DFT results

GaSeF (C2/m)
functional: DFT (r2SCAN)
remark: doubtful: it includes the strain energy of another functional's geometry
formation energy from the elements: -1.56 eV atom⁻¹

TiNb3CN3 (P3m1), ε_[11-20] = -1.2%, uniaxial
functional: DFT (r2SCAN)
⟨ε_⊥⟩: 0.353 %

4Hc-TaSe2 (P63mc), +0.5% biaxial strain in the (0001) plane
functional: r2SCAN+D3(BJ)
volume per atom: 22.2 Å^3/atom
experiment: unstrained TaSe2 (P63mc): volume = 21.75 Å³/atom (diffraction)

Ba5Se4Te (I4/m)
functional: DFT (r2SCAN)
volume per atom: 38.2 Å^3/atom

BaMgNi5P2 (P4/mmm)
functional: PBEsol+DMFT
maximum PM-phase persistent d-shell moment: 0.103 μB
instantaneous d-shell moment (maximum over sites): 0.972 μB
m*/m_band: 1.371

post-aragonite CaCO3 (Pmmn), at 2 GPa
functional: hybrid DFT (HSE06)
theoretical minimum direct energy gap: 6.429 eV

RuCuP (F-43m)
functional: DFT (PBEsol)
formation energy from the elements: -0.26 eV atom⁻¹

RbAu2PSe4 (I222), (001)-plane biaxial strain: +2.25%
functional: DD-r2SCANH+SOC
theoretical electronic band gap: 2.69 eV

antifluorite dimagnesium carbide, (001)-plane biaxial strain: -2.25%
functional: DFT (r2SCAN)
volume per atom: 12.6 Å^3/atom

Ba2CaSeO6 (Fm-3m)
functional: DFT (r2SCAN)
ν_H: 0.247
polycrystalline longitudinal sound velocity: 6.183 km/s
transverse wave speed c_T in a polycrystalline solid: 3.582 km/s
Debye temperature from elastic constants: 492.8 K

SrCaRh2In8 (Pmm2)
functional: DFT (PBEsol)
formation energy from the elements: -0.45 eV atom⁻¹

PtCuZn4 (C2/m)
functional: r2SCAN+SOC
density of electronic states g(E) within roughly 0.2 eV on either side of the Fermi level: 0.289 states/eV per atom

ScHfIrCo (F-43m), (110)-plane biaxial strain: +2%
functional: MACE-MPA-0 (machine-learned potential)
energy difference ΔE with respect to the unstrained lattice: 9.331 meV per atom
mean biaxial stress (tension positive): 4.379 GPa

CuZn2AlTe4 (C2)
functional: hybrid DFT (HSE06)
volume per atom: 28.2 Å^3/atom

MnFe (Cmmm)
functional: DFT (r2SCAN)
density of electronic states g(E) within roughly 0.2 eV on either side of the Fermi level: 0.717 states/eV per atom
spin polarization P close to the Fermi level: -51.80 %
largest local spin magnetic moment μ_spin: 3.699 μB

Pb4MnSe2Te3 (I4mm), (001)-plane biaxial strain: +1.2%
functional: DFT (r2SCAN)
remark: not the ground state
largest local spin magnetic moment μ_spin: 4.591 μB
energy difference ΔE with respect to the unstrained lattice: 3.131 meV per atom
mean biaxial stress (tension positive): 1.302 GPa

Pb3CdSe4 (I4/mmm)
functional: GW (G0W0@r2SCAN)
theoretical minimum direct energy gap: 0.856 eV
median energy of optical transitions: 3.206 eV

Te2AsPCl2 (Cm)
functional: DD-PBE0+SOC
remark: doubtful: the k-points may have missed a band edge, or a crossing of bands
theoretical electronic band gap: 1.00 eV

Mg3RuPd2Pb3 (P-62m)
functional: DFT (PBEsol)
lowest zone-centre optic mode frequency (negative when imaginary): 65.87 cm-1

Rh5Ni (P4/mmm)
functional: PET-OMat-S (machine-learned potential)
lowest zone-centre optic mode frequency (negative when imaginary): 94.40 cm-1

Mg2V2O7 (P-1)
functional: DFT (PBEsol)
remark: doubtful
conduction-band effective mass: 5.27 mₑ

Cd2Hg2ZnSe3S2 (Cm), (100)-plane biaxial strain: +2%
functional: GW (G0W0@r2SCAN)
theoretical electronic band gap: 0.85 eV

Fe2In (P-3m1)
functional: DFT (r2SCAN)
net magnetic moment μ: 1.72 μ_B/atom

Cs2PbF2Cl4 (I4/mmm)
functional: PBEsol+D3
volume per atom: 28.1 Å^3/atom